DFT results

## Ti$_{3}$C$_{2}$Si (P6$_{3}$/mmc, hexagonal)
LAK results
average DOS within approximately ±0.4 eV of the Fermi level: 0.299 states/eV per atom

## B2 TiCu (Pm-3m), started as P4/mmm
PBEsol results
Fermi velocity averaged over the Fermi surface: 1.914 10⁵ m/s
largest atomic spin magnetic moment: 0.000 μ_B

## Fe$_{2}$CoNi (P4/mmm, tetragonal), +1% strain along the [001] axis, no transverse cell relaxation
LDA results
average DOS within approximately ±0.2 eV of the Fermi level: 1.178 states/eV per atom
Fermi velocity averaged over the Fermi surface: 2.332 10⁵ m/s
spin polarization near E$_{F}$: -74.78 %
largest atomic spin magnetic moment: 2.599 μ_B
strain energy: 0.709 meV atom⁻¹
uniaxial stress (tension positive): 2.826 GPa

## Hf2ZrTiO8 (C222), +0.5% biaxial strain in the (001) plane
r2SCAN results
cell volume per atom: 13 Å³ per atom

## ordered Hf$_{0.25}$Zr$_{0.5}$Ti$_{0.25}$Se$_{2}$ (P$\bar{4}$2m, tetragonal)
PBE results
min. optical phonon freq. at Γ (imag. as negative): -45.68 cm-1

## ordered Na$_{0.5}$Li$_{0.5}$CuO$_{2}$ (P$\bar{1}$, triclinic), under biaxial strain of +1.5% in the (010) plane
PBE results
strain energy: 1.440 meV atom⁻¹
average in-plane stress (tensile positive): 1.628 GPa

## NaCl-type copper monochloride
LAK results
cell volume per atom: 18 Å³ per atom
experiment: CuCl (P63mc): volume = 21.25 Å³/atom (diffraction)

## WGeSi (I4mm, tetragonal)
PET-OMat-S (machine-learned potential) results
remark: without LO-TO splitting
highest phonon wavenumber at q = 0 (without LO–TO splitting): 349 cm-1

## AgCuCl$_{2}$ (P3m1, trigonal), under biaxial strain of +3.6% in the (0001) plane
GFN1-xTB (tight binding) results
cell volume per atom: 24 Å³ per atom

## magnesium monosulfide (P6$_{3}$mc, hexagonal), under biaxial strain of +1.5% in the (0001) plane
r²SCAN+D4 results
reciprocal of the direction-averaged inverse hole effective mass: 0.735 m0

## NaTa$_{3}$O$_{8}$ (Pmmn, orthorhombic)
PBE results
remark: doubtful: it includes the strain energy of another functional's geometry
ΔH$_{f}$: -2.7 eV/atom

## calcium dioxide (I4/mmm, tetragonal), at the lattice parameters of SrO$_{2}$
vdW-DF-cx results
calculated minimum direct energy gap: 2.679 eV

## La$_{2}$TiGaO$_{6}$ (P4/mmm, tetragonal)
r²SCAN+D3(BJ)-ATM results
magnetization M: 0.1 Bohr magnetons per atom

## B1-MoN (Fm-3m)
revPBE results
average DOS within approximately ±0.2 eV of the Fermi level: 0.813 states/eV per atom

## YLaTaNbO8 (P2)
MACE-MPA-0 (machine-learned potential) results
cell volume per atom: 13 Å³ per atom

## CaSnZr$_{2}$O$_{6}$ (P4/mmm, tetragonal)
PW91 results
calculated minimum direct energy gap: 2.599 eV

## TiTaO4 (Cmmm)
CHGNet 0.3.0 (machine-learned potential) results
cell volume per atom: 11 Å³ per atom

## 1T-hafnium(IV) sulfide (P$\bar{3}$m1, trigonal), under biaxial strain of -1% in the (0001) plane
PBE+D3(BJ) results
lattice parameter a: 3.562 Å
c: 5.776 Å
volumetric mass density: 6.346 g/cm^3
average nearest-neighbor distance: 2.528 Å
shortest bond length from S to its first coordination sphere: 2.528 Å
longest S–X distance (X = first-shell neighbor): 2.528 Å
experiment: unstrained HfS2 (1T, P-3m1): a = 3.63 Å; unstrained HfS2 (P-3m1): density = 6.03 g/cm³

## TiVSi$_{2}$ (Pmmm, orthorhombic)
SCAN results
average DOS within approximately ±0.2 eV of the Fermi level: 0.601 states/eV per atom
Fermi velocity averaged over the Fermi surface: 4.333 10⁵ m/s

## CuIrNiAl (R3m, rhombohedral)
PBE results
average DOS within approximately ±0.2 eV of the Fermi level: 0.764 states/eV per atom

## PbMg$_{2}$SeTe$_{2}$ (Imm2, orthorhombic), +2% axial strain in the [010] direction
r2SCAN results
longest Te–X distance (X = first-shell neighbor): 3.120 Å
strain averaged over the two transverse directions: -0.845 %

## ordered Sn$_{0.2}$Si$_{0.8}$ (Cm, monoclinic)
PBE results
cell volume per atom: 23 Å³ per atom

## K2NiF4 (I4/mmm)
PBEsol results
magnetization M: 0.0 Bohr magnetons per atom

## scandium orthoniobate (P$\bar{4}$m2, tetragonal), at 6 GPa
GLLB-SC results
reciprocal of the direction-averaged inverse hole effective mass: 1.462 m0

## TiNbGe2 (Cmmm)
LAK results
average DOS within approximately ±0.2 eV of the Fermi level: 0.494 states/eV per atom
Fermi velocity averaged over the Fermi surface: 4.398 10⁵ m/s

## Al3V3N8 (R-3m)
optB88-vdW results
remark: doubtful: it includes the strain energy of another functional's geometry
ΔH$_{f}$: -1.3 eV/atom

## IrPt$_{2}$NiAl$_{4}$ (Pmm2, orthorhombic)
PBE results
remark: doubtful: it includes the strain energy of another functional's geometry
ΔH$_{f}$: -0.8 eV/atom

## ordered Hf$_{0.2}$Zr$_{0.8}$O$_{2}$ (R$\bar{3}$m, rhombohedral), at 20 GPa
PBEsol results
electron effective mass: 0.73 m0

## HfSi2 (P6/mmm)
PBEsol results
ΔH$_{f}$: -0.2 eV/atom

## CuIn$_{2}$Te$_{4}$ (I$\bar{4}$, tetragonal)
MACE-MPA-0 (machine-learned potential) results
min. optical phonon freq. at Γ (imag. as negative): 46.18 cm-1

## Ta3Si5 (P4/mmm), at 5 GPa
r2SCAN results
lattice parameter a: 3.977 Å
c: 7.341 Å
volumetric mass density: 9.772 g/cm^3
average nearest-neighbor distance: 2.695 Å
shortest bond length from Ta to its first coordination sphere: 2.683 Å
longest Ta–X distance (X = first-shell neighbor): 2.812 Å

## PTaO$_{4}$ (Cmcm, orthorhombic)
r²SCAN+D3(BJ)-ATM results
ΔH$_{f}$: -2.4 eV/atom